Calculated properties

Calculations on tetragonal Fe<sub>9</sub>CoPd<sub>2</sub> [P4/mmm] (+1.5% biaxial strain parallel to (001), zero out-of-plane strain) with DFT (LDA) yield a magnetic moment of 2.17 μB/atom.

Calculations on monoclinic TaMoCo<sub>3</sub>Ni<sub>3</sub> [Pm] (-1.5% isotropic strain within the (001) plane) with DFT-PBE yield a volume of 11.7 Å³/atom.

Calculations on tetragonal Hg<sub>2</sub>Cd [I4/mmm] with DFT (LDA) yield a density of states within about 0.2 eV of the Fermi level of 0.296 states/eV per atom.

Calculations on Ga4TeSeS2 [P3m1] (biaxially strained by +0.5% in the (0001) plane) with HSE06@PBE yield a calculated band gap of 0.95 eV.

Calculations on monoclinic PbGeSiO<sub>6</sub> [P2] with DFT-PBEsol (remark: doubtful: it includes the strain energy of another functional's geometry) yield a formation energy of -1.45 eV/atom.

With DFT-PBEsol, we obtain for rhombohedral B<sub>2</sub>Al<sub>5</sub>As<sub>5</sub>Sb<sub>2</sub> [R3m] a volume of 21.4 Å³/atom.

With DFT-PBE, we obtain for rhombohedral Be<sub>3</sub>HgS<sub>2</sub>Te<sub>2</sub> [R3m] (remark: doubtful) a mean electronic relative permittivity of 7.646.

Calculations on monoclinic Co<sub>2</sub>PtNi [C2/m] (+1.2% isotropic strain within the (001) plane) with DFT-PBEsol yield a density of states within about 0.2 eV of the Fermi level of 1.103 states/eV per atom, a mean Fermi velocity of 2.927 10⁵ m/s, a spin polarisation near the Fermi level of -67.85 %, a largest spin moment on one atom of 1.763 μB, an energy relative to the unstrained cell of 3.830 meV/atom and a mean in-plane stress, positive in tension of 4.208 GPa.

Calculations on rhombohedral GaLaO<sub>3</sub> (+2.4% biaxial strain parallel to (0001), zero out-of-plane strain) with DFT-r2SCAN yield a calculated smallest direct gap of 3.908 eV. As measured, unstrained GaLaO3 (Pnma) has a band gap of 4.4 eV.

Calculations on indium phosphide with DFT-r2SCAN yield a density of 4.705 g/cm³, a mean distance to the nearest neighbour of 2.557 Å, a lattice constant a of 5.904 Å and a mean distance from the In site to its 4 nearest neighbours of 2.557 Å. As measured, it has a density of 4.81 g/cm³ and a = 5.87 Å (cubic, single crystal).

With SevenNet-l3i5 (machine-learned potential), we obtain for tetragonal Y<sub>2</sub>PtZn [P4/mmm] (+1% biaxial strain parallel to (001), zero out-of-plane strain) (remark: without LO-TO splitting) a highest zone-center phonon of 170 cm-1.

With DFT-PBE, we obtain for TiTa3NbC5 [R3m] a lattice constant a of 3.152 Å, a lattice constant c of 38.50 Å, a density of 11.18 g/cm³, a mean distance to the nearest neighbour of 2.221 Å, a shortest distance from C to its first shell of neighbours of 2.194 Å and a longest distance from C to its first shell of neighbours of 2.247 Å.

Calculations on hexagonal LuAuSn [P6<sub>3</sub>mc] with DFT-PBEsol yield a volume of 22.1 Å³/atom. In the lab, LuAuSn (F-43m) shows a volume of 23.58 Å³/atom (diffraction).

With DFT-HSE06, we obtain for monoclinic HfZrTi<sub>2</sub>O<sub>8</sub> [Pm] a calculated smallest direct gap of 5.164 eV.

Calculations on monoclinic WMo<sub>3</sub>Te<sub>8</sub> [Pm] (ε_[010] = -1%, uniaxial) with PBE+D3(BJ) yield a calculated band gap of 0.00 eV.

With DFT (LDA), we obtain for hexagonal gallium arsenide [P6<sub>3</sub>/mmc] a bulk modulus of 84 GPa. Experimentally, GaAs (F-43m) has a bulk modulus of 74.8 GPa.

Calculations on rhombohedral ScAlN<sub>2</sub> [R-3m] (-1% isotropic strain within the (0001) plane) with DFT-PBE yield a hole mass (harmonic mean over directions) of 0.457 m_e, an energy relative to the unstrained cell of 3.380 meV/atom and a mean in-plane stress, positive in tension of -5.528 GPa.

Calculations on tetragonal magnesium peroxide [I4<sub>1</sub>/amd] with MACE-MPA-0 (machine-learned potential) yield a volume of 13.9 Å³/atom.

Calculations on rhombohedral AuCoSe<sub>2</sub> [R3m] with SCAN yield a density of states within about 0.2 eV of the Fermi level of 0.705 states/eV per atom and a mean Fermi velocity of 4.218 10⁵ m/s.

With DFT (LDA), we obtain for orthorhombic AlB<sub>7</sub>N<sub>8</sub> [Imm2] a volume of 8.9 Å³/atom.

With DFT-r2SCAN, we obtain for Sc3In2GaN6 [R3] a lowest optical phonon at the zone centre (negative if imaginary) of 107.3 cm⁻¹, a mean electronic relative permittivity of 6.276 and a long-wavelength refractive index (mean over directions) of 2.505.

With DFT-r2SCAN, we obtain for cubic Sr<sub>2</sub>TiFeO<sub>6</sub> [Fm-3m] (ε_[110] = -1.5%, uniaxial) (remark: doubtful: the run may have ended in a false, metastable or unconverged electronic or spin state) a magnetic moment of 0.27 μB/atom.

With DFT-r2SCAN, we obtain for monoclinic HfNbCN [C2] a volume of 11.5 Å³/atom.

With DFT (LDA), we obtain for ZrTiSi2 [Pmn21] (+1.5% uniaxial strain along [100]) a density of states within about 0.2 eV of the Fermi level of 0.307 states/eV per atom.

Calculations on a free-standing 2D crystal of SnGeS<sub>2</sub> (cell parameters taken from SnGeSe<sub>2</sub>) with rev-vdW-DF2 yield an electron affinity of 3.91 eV.

With vdW-DF-C09, we obtain for LiBiPb2O6 [R3] (-1.5% biaxial strain in the (0001) plane) a calculated band gap of 0.65 eV.

Calculations on trigonal TiMoN<sub>2</sub> [P3m1] with DFT (LDA) (remark: doubtful: it includes the strain energy of another functional's geometry) yield a formation energy of -1.09 eV/atom.

Calculations on tetragonal PbSnO<sub>2</sub>S [P4/mmm] (pressure: 3 GPa) with DFT-PBEsol yield a volume of 16.3 Å³/atom.

With PET-OMat-S (machine-learned potential), we obtain for hexagonal WMo<sub>2</sub>N<sub>3</sub> [P6<sub>3</sub>/mmc] (-1.6% isotropic strain within the (0001) plane) an energy relative to the unstrained cell of 11.04 meV/atom and a mean in-plane stress, positive in tension of -11.32 GPa.

With PBE+D3, we obtain for orthorhombic HgZn<sub>2</sub>Se<sub>3</sub> [Immm] a bulk modulus of 72 GPa.

Calculations on a free-standing 2D crystal of BiSbTa<sub>2</sub>O<sub>4</sub>S<sub>4</sub> with DFT-HSE06 (remark: doubtful) yield an ionization potential of 6.80 eV.

With PBE0, we obtain for cubic Mg<sub>4</sub>GeSiO<sub>8</sub> [F-43m] a calculated band gap of 6.60 eV.